Computed values

Formula; Symmetry; Method; Bulk elastic modulus [GPa]; experimental value
VN; I4/mmm; DFT-r2SCAN; 267; VN (Fm-3m): bulk modulus = 267.7 GPa (film, from elastic constants measured by line-focus acoustic microscopy)
Sc4Ti3O12; #2; DFT-r2SCAN; 188; -